Calculated properties

## 2H-molybdenum(IV) telluride, +2.4% strain applied along the [1-100] axis
r²SCAN+rVV10 results
average volume per atom: 26.0 Å³ per atom
measured: unstrained MoTe2 (P63/mmc): volume = 24.96 Å³/atom (diffraction)

## TiSi5N8 (I-4)
GFN1-xTB (tight binding) results
average volume per atom: 10.4 Å³ per atom

## monostrontium ruthenate (I4/mcm), +2.4% strain applied along the [110] axis
MACE-MPA-0 (machine-learned potential) results
average volume per atom: 12.7 Å³ per atom
measured: unstrained SrRuO3 (Pnma): volume = 12.08 Å³/atom (diffraction)

## SnGe2Si2 (Cm)
GGA-PBEsol results
average volume per atom: 23.7 Å³ per atom

## ScPb2NbO6 (Pmm2), +0.8% strain applied along the [010] axis
r2SCAN meta-GGA results
average volume per atom: 14.0 Å³ per atom

## ZrTi2N3 (P-3m1), (0001) plane strained biaxially by -3%
GGA-PBEsol results
average volume per atom: 9.8 Å³ per atom

## diiron phosphide (Pnma)
GGA-PBEsol results
average volume per atom: 10.4 Å³ per atom
measured: Fe2P (P-62m): volume = 11.46 Å³/atom (295 K, diffraction)

## LiAlZr2Se6 (Pmm2), pressurized to 2 GPa
GGA-PBEsol results
average volume per atom: 25.5 Å³ per atom

## LaTiO2Se (P4/mmm)
PW91 results
average volume per atom: 16.6 Å³ per atom

## HgZn3Se2Te2 (Pmm2)
Stillinger-Weber (force field) results
average volume per atom: 26.8 Å³ per atom

## BaZrGe2 (Pmn21)
GGA-PBEsol results
average volume per atom: 24.1 Å³ per atom

## KLaHf2O6 (Amm2)
MACE-MPA-0 (machine-learned potential) results
average volume per atom: 14.1 Å³ per atom

## Hf2Zr2S3Se5 (P3m1), (0001) plane strained biaxially by +2%
MACE-MPA-0+D3(BJ) (machine-learned potential) results
average volume per atom: 24.1 Å³ per atom

## RuAl2 (I4/mmm)
SevenNet-0 (machine-learned potential) results
average volume per atom: 14.1 Å³ per atom

## OsSbSe (P2_1/c), (001) plane strained biaxially by +0.8%
GGA-PBEsol results
average volume per atom: 19.9 Å³ per atom

## NbW2ReS8 (Pmm2), (010) plane strained biaxially by -2.4%
GFN1-xTB (tight binding) results
remark: doubtful: it relaxed to a cell whose proportions differ from the given one's by over 8%
average volume per atom: 15.9 Å³ per atom

## TaTi3Si3Ge (Pm)
DFT-LDA results
average volume per atom: 14.6 Å³ per atom

## wurtzite InN (P63mc), +1% biaxial strain in the (0001) plane
GGA-PBE results
average volume per atom: 16.2 Å³ per atom
measured: unstrained InN (P63mc): volume = 15.39 Å³/atom (diffraction)

## TaVSe5 (Pm)
GGA-PBE results
average volume per atom: 34.3 Å³ per atom

## Pb4SeTe3 (R-3m), +2.4% biaxial strain in the (0001) plane
GFN1-xTB (tight binding) results
average volume per atom: 29.4 Å³ per atom

## L10 PtFe (P4/mmm)
MACE-MPA-0 (machine-learned potential) results
average volume per atom: 14.5 Å³ per atom
measured: volume = 13.70 Å³/atom (diffraction)

## AgCu5Sn2 (Amm2)
SevenNet-l3i5 (machine-learned potential) results
average volume per atom: 15.3 Å³ per atom

## KSn3P3 (Pnma), -3.6% uniaxial strain along [010]
GGA-PBE results
average volume per atom: 29.3 Å³ per atom

## SrHgPBr (Pmm2), -1% strain applied along the [001] axis
PET-OMAD-S+D3(BJ) (machine-learned potential) results
average volume per atom: 26.5 Å³ per atom

## RuCoAl2 (P4/mmm)
GGA-PBEsol results
average volume per atom: 12.3 Å³ per atom

## ordered Cd0.25Zn0.75Te (P-43m)
MACE-MPA-0 (machine-learned potential) results
average volume per atom: 31.5 Å³ per atom

## LiCaGa (P-6m2)
r²SCAN+SOC results
average volume per atom: 23.3 Å³ per atom

## PtCu5Al6 (Pmmm)
GGA-PBEsol results
average volume per atom: 13.2 Å³ per atom

## In2SeS (Pmn21), at 6 GPa
GGA-PBE results
average volume per atom: 22.5 Å³ per atom

## fluorite-type AuGa2
DFT-LDA results
average volume per atom: 18.4 Å³ per atom
measured: volume = 18.57 Å³/atom (diffraction)

## Cu6GaSn (Pmm2), +1.6% biaxial strain in the (001) plane
PET-OMAD-S (machine-learned potential) results
average volume per atom: 13.1 Å³ per atom

## WGeSi (Ibam), +2.4% strain applied along the [010] axis
GGA-PBEsol results
average volume per atom: 14.4 Å³ per atom